Calculated properties

crystal & space group & case & theory & volume [Å³ per atom] & lab value \\
\hline
CdSnZn2Te4 & C2/m, No. 12 & - & DFT (r2SCAN) & 27 & - \\
NbIrSn & F-43m, No. 216 & - & optB88-vdW & 20 & - \\
Ti2InN & R3m, No. 160 & - & SevenNet-l3i5 (machine-learned potential) & 15 & - \\
MgBiO3 & R-3, No. 148 & +1% biaxial strain parallel to (10-10) & hybrid DFT (HSE06) & 13 & - \\
BAl4Sb5 & Cm, No. 8 & - & PET-OMat-S+D3(BJ) (machine-learned potential) & 27 & - \\
RbAgSb2S4 & C2, No. 5 & - & hybrid DFT (HSE06) & 32 & - \\
Re5Ga & Cmmm, No. 65 & -3% biaxial strain parallel to (100) & DFT (r2SCAN) & 14 & - \\
Mo2S2SeTe & Cm & +1% biaxial strain in the (100) plane & HSE06+D3(BJ) & 19 & - \\
Al2Pt & I4/mcm & - & hybrid DFT (HSE06) & 16 & Al2Pt (Fm-3m): volume = 17.20 Å³/atom (diffraction) \\
Hg3In3As2PSe3 & Cm, No. 8 & +3% biaxial strain parallel to (010) & AM05 & 30 & - \\
Mg2Pb2SnS5 & R3m & at 4 GPa & PET-MAD-S 1.6 (machine-learned potential) & 21 & - \\
Cd6Se5S & P31m, No. 157 & - & DFT-PBEsol & 28 & - \\